Comparing methods with experiment: volume

### C4H8N2O (P21/c)
| source | value | notes |
|---|---|---|
| r2SCAN+rVV10 | 7.32 Å³/atom | calculated |
| measured | 8.39 Å³/atom | 298 K, diffraction |

### Ag2ZnP2O7 (P42/mnm)
| source | value | notes |
|---|---|---|
| r2SCAN | 13.09 Å³/atom | calculated |
| measured | 13.11 Å³/atom | diffraction |

### C6H7Cl2N (P-1)
| source | value | notes |
|---|---|---|
| r2SCAN+rVV10 | 10.43 Å³/atom | calculated |
| measured | 10.85 Å³/atom | 133 K, diffraction |

### C11H8N2OPbS (P-1)
| source | value | notes |
|---|---|---|
| r2SCAN+rVV10 | 11.2 Å³/atom | calculated |
| measured | 11.57 Å³/atom | 173 K, diffraction |

### C12H10O16Tb2 (P-1)
| source | value | notes |
|---|---|---|
| r2SCAN+rVV10 | 9.86 Å³/atom | calculated |
| measured | 10.27 Å³/atom | 293 K, diffraction |

### CsMnCl3 (R3m)
| source | value | notes |
|---|---|---|
| PBEsol | 26.47 Å³/atom | calculated |
| SevenNet-0 (machine-learned potential) | 29.25 Å³/atom | calculated |
| measured | 28.11 Å³/atom | diffraction |

### KErTe2 (R-3m)
| source | value | notes |
|---|---|---|
| MACE-MPA-0 (machine-learned potential) | 35.52 Å³/atom | calculated |
| PBEsol | 34.3 Å³/atom | calculated |
| PBE | 35.56 Å³/atom | calculated |
| r2SCAN | 35.01 Å³/atom | calculated |
| HSE06 | 35.38 Å³/atom | calculated |
| measured | 34.06 Å³/atom | diffraction |

### monoclinic RhBi2
| source | value | notes |
|---|---|---|
| PBEsol | 24.19 Å³/atom | calculated |
| PBE | 25.38 Å³/atom | calculated |
| revPBE | 25.73 Å³/atom | calculated |
| r2SCAN | 24.79 Å³/atom | calculated |
| MACE-MPA-0 (machine-learned potential) | 25.36 Å³/atom | calculated |
| measured | 24.14 Å³/atom | diffraction |